At the r2SCAN level, La2Au4GaSi3 [C222] shows a unit cell dimension a of 6.182 Å, a b-axis length of 6.188 Å and a c-axis length of 10.41 Å.

According to rVV10, calcium hafnium thorium bromide (Ca2HfThBr12) [Pmm2, orthorhombic] has a unit cell dimension a of 4.007 Å, a b-axis length of 9.101 Å and a c-axis length of 12.60 Å.

According to r2SCAN, the W_Pd defect in palladium boride (Pd2B) [Pnnm, orthorhombic] (1 in 16) has a unit cell dimension a of 4.752 Å, a b-axis length of 5.097 Å, a c-axis length of 3.160 Å, a mean dopant–neighbour distance over the 3 closest atoms of 2.146 Å and a volume change per atom of 0.515 %.

At the PBEsol level, Mo substituting for Fe (site 1 of 4) in MnFe4PdNi4 [P4mm] (12.5% Mo) shows a unit cell dimension a of 2.524 Å, a c-axis length of 18.00 Å, a mean dopant–neighbour distance over the 12 closest atoms of 2.535 Å and a volume change per atom of 0.407 %.

At the r2SCAN level, Nb2Cu3Al [P63/mmc] shows a unit cell dimension a of 4.956 Å and a c-axis length of 7.930 Å.

At the r2SCAN level, B substituting for Al in In3Ga3Al2N8 [C222] (1 in 4) shows a unit cell dimension a of 9.148 Å, a b-axis length of 9.293 Å, a c-axis length of 4.591 Å, a mean dopant–neighbour distance over the 4 closest atoms of 1.664 Å and a volume change per atom of -2.970 %.

According to r2SCAN, the Na_Ti defect in Ni3Sn-type Ti3In (5.56% Na) has a unit cell dimension a of 5.928 Å, a c-axis length of 4.795 Å, a mean dopant–neighbour distance over the 12 closest atoms of 3.003 Å and a volume change per atom of 1.477 %.

At the r2SCAN level, MgCd3S2Se2 [R3m, rhombohedral] shows a unit cell dimension a of 4.206 Å and a c-axis length of 41.37 Å.

At the r2SCAN level, the Co_Rh defect (site 2 of 2) in barium rhodium silicide (BaRh2Si2) [P21/c, monoclinic] (12.5% Co) shows a unit cell dimension a of 7.883 Å, a b-axis length of 6.679 Å, a c-axis length of 7.647 Å, a mean dopant–neighbour distance over the 4 closest atoms of 2.259 Å and a volume change per atom of -1.583 %.

At the r2SCAN level, La4BiAs2Te [P-1, triclinic] shows a unit cell dimension a of 9.006 Å, a b-axis length of 9.022 Å, a c-axis length of 9.033 Å, a volumetric mass density of 6.646 g/cm³, an average nearest-neighbor distance of 3.142 Å and a mean interatomic distance between arsenic and its 6 nearest neighbouring atoms of 3.147 Å.

According to r2SCAN, Si3CGe2 [C2221] has a unit cell dimension a of 5.180 Å, a b-axis length of 15.19 Å and a c-axis length of 5.118 Å.

According to r2SCAN, the W_Ti defect in Ti-V-Fe compound Ti2V3Fe [R-3m, rhombohedral] (1 in 8) has a unit cell dimension a of 4.993 Å, a c-axis length of 11.61 Å, a mean dopant–neighbour distance over the 16 closest atoms of 2.902 Å and a volume change per atom of -0.618 %.

According to r2SCAN, the Mo-Ni compound MoNi5 [P-62m, hexagonal] has a unit cell dimension a of 4.363 Å, a c-axis length of 4.067 Å, a volumetric mass density of 9.645 g/cm³, an average nearest-neighbor distance of 2.489 Å and a minimum interatomic distance of 2.480 Å.

According to r2SCAN, Ba2GeSe4 [P21/m, monoclinic] has a unit cell dimension a of 7.103 Å, a b-axis length of 7.138 Å and a c-axis length of 9.203 Å. Experiment gives it a = 6.996, b = 7.094, c = 9.174 Å (diffraction structure determination, on the paper's own axes).

According to r2SCAN, the Mg_Pt defect in Cu3Au-type VPt3 (1 in 24) has a unit cell dimension a of 3.902 Å, a mean dopant–neighbour distance over the 12 closest atoms of 2.762 Å and a volume change per atom of 0.252 %.

At the r2SCAN level, the Ni_Co defect (site 5 of 6) in Co-Ag compound Co3Ag2 [P3m1, trigonal] (16.7% Ni) shows a unit cell dimension a of 2.673 Å, a c-axis length of 21.80 Å, a mean dopant–neighbour distance over the 12 closest atoms of 2.632 Å and a volume change per atom of -0.326 %.